We ran r2SCAN on CoPS (space group P21/c) and found that its atomic volume is 13.2 Å³/atom. When hexagonal NaCu₅S₃ (space group No. 182) is calculated with PBE, the atomic volume is 16.7 Å³/atom. When orthorhombic V₂O₃F (space group No. 63) is calculated with r²SCAN+U+rVV10, the atomic volume is 10.5 Å³/atom. When cubic NiP2 (space group Pa-3) is calculated with PBE, the atomic volume is 13.6 Å³/atom. Measurements on NiP2 (C2/c) find a volume of 14.50 Å³/atom (diffraction). We ran vdW-DF3-opt2 on orthorhombic TaTcO₄Cl₄ (space group No. 35) (spin polarisation off) and found that its atomic volume is 20.6 Å³/atom. We ran r2SCAN on RbK3Cl5 (space group C2/m) and found that its atomic volume is 36.5 Å³/atom. We ran r2SCAN on tetragonal Co₂Ni₃Zn₅ (space group No. 123) and found that its atomic volume is 11.8 Å³/atom. We ran r2SCAN on Si2ON2 (space group Cmc21) and found that its atomic volume is 11.9 Å³/atom. In experiments on it, the volume is 11.76 Å³/atom (diffraction). We ran r²SCAN+rVV10 on triclinic VTcCl₆ (space group No. 1) and found that its atomic volume is 22.1 Å³/atom. When D019 YMg₃ (space group No. 194) is calculated with PBE, the atomic volume is 25.1 Å³/atom. When MgSnN2 (space group P41212) is calculated with r2SCAN, the atomic volume is 14.5 Å³/atom. We ran PBE on hexagonal ZrO₂ (space group No. 194) and found that its atomic volume is 10.7 Å³/atom. In the lab, ZrO2 (P21/c) shows a volume of 11.88 Å³/atom (diffraction). When NiC3Bi (space group R-3m) is calculated with r²SCAN+rVV10, the atomic volume is 15.3 Å³/atom. When tetragonal Tl₂Ag₃ScSe₄ (space group No. 134) is calculated with r²SCAN+rVV10, the atomic volume is 25.2 Å³/atom. When hexagonal CrCl₃ (space group No. 193) is calculated with r²SCAN+rVV10, the atomic volume is 23.2 Å³/atom. In experiments on CrCl3 (P3212), the volume is 22.60 Å³/atom (diffraction). We ran PBE on trigonal BaSb₂O₆ (space group No. 162) and found that its atomic volume is 16.3 Å³/atom. In experiments on BaSb2O6 (P-31m), the volume is 15.59 Å³/atom (294 K, diffraction). We ran r2SCAN on Sr3Ga2Al2 (space group Immm) and found that its atomic volume is 29.9 Å³/atom. We ran r2SCAN on orthorhombic ZrNbSi (space group No. 62) and found that its atomic volume is 18.1 Å³/atom. When triclinic Ca(OH)Cl·5H₂O (space group No. 1) is calculated with r²SCAN+D3, the atomic volume is 10.0 Å³/atom. When cubic LuYMgHg (space group No. 216) is calculated with r2SCAN, the atomic volume is 25.2 Å³/atom. When tetragonal Cs₂RbCaCl₅ (space group No. 123) is calculated with r²SCAN+rVV10, the atomic volume is 36.1 Å³/atom. We ran PBE on Sc2Pt (space group I4/mcm) and found that its atomic volume is 21.1 Å³/atom. When Sc2Pt (Pnma) is measured, the volume is 20.24 Å³/atom (diffraction). When triclinic TaSbO₃ (space group No. 1) (spin polarisation off) is calculated with r²SCAN+D4, the atomic volume is 15.3 Å³/atom. When orthorhombic La₂Ir₅B₄ (space group No. 69) is calculated with r2SCAN, the atomic volume is 14.5 Å³/atom.